Simulation summary

crystal	space group	case	functional	volume [Å³/atom]	experimental value
La2NiAlO6	P4/mmm	-	PET-OMat-S (machine-learned potential)	11	-
V2S3Se	P3m1	-	PBE+D3(BJ)	17	-
Sr2NbTiO6	P4/mmm	ε_[001] = +1%, uniaxial	GGA-PBE	13	-
Ta4WTiC6	C2/m	-2.4% (100) biaxial strain	vdW-DF-cx	10	-
ordered Hf0.25Zr0.75O2	Pmm2	-	PET-OMat-S (machine-learned potential)	11	-
ZrFe4Al8	I4/mmm	-	GGA-PBE	14	-
Co2InBi	P21	external pressure of 4 GPa	GGA-PBE	16	-
α-molybdenum disilicide	-	-	PET-MAD-S 1.6 (machine-learned potential)	13	volume 13.42 Å³/atom (diffraction)
ZrTiN2	P4/mmm	-	r²SCAN	11	-
NaLiNb2O6	R3	-1% (11-20) biaxial strain	GGA-PBEsol	11	-
Ta2Mo3Co3	Amm2	at 9 GPa	GGA-PBE	14	-
ThPd2H2	P6/mmm	-	r2SCAN+rVV10	13	-
CdZn3SeSTe2	Cm	-	GGA-PBEsol	26	-
NbMoN2	P-3m1	ε_[0001] = -1%, uniaxial	GGA-PBEsol	10	-
Zr3Fe4Sb2	P-62m	-	MACE-MPA-0 (machine-learned potential)	18	-
ordered Sn0.125Ge0.875	R3	-	PET-MAD-S 1.6 (machine-learned potential)	22	-
rock-salt sodium fluoride	Fm-3m	-1% (111) biaxial strain	PET-OMat-S+D3(BJ) (machine-learned potential)	12	unstrained NaF (Fm-3m): volume 12.49 Å³/atom (341 K, diffraction)
ordered Mg0.5Hg0.5S	R3m	-1.5% (0001) biaxial strain	r²SCAN	24	-
CuPt-ordered GaAlAs2	R3m	-	r²SCAN	23	-
Y6ScGaN8	C2/m	-	PET-OMAD-S (machine-learned potential)	13	-
VMoN2	P-3m1	-3% (0001) biaxial strain	CHGNet 0.3.0 (machine-learned potential)	9	-
Cd2Zn2SSe3	Pm	-	GGA-PBEsol	24	-
hcp copper	-	-	revPBE	12	Cu (Fm-3m): volume 11.81 Å³/atom (diffraction)
Mn3Fe3Sn2	P-6m2	-	MACE-MPA-0 (machine-learned potential)	14	-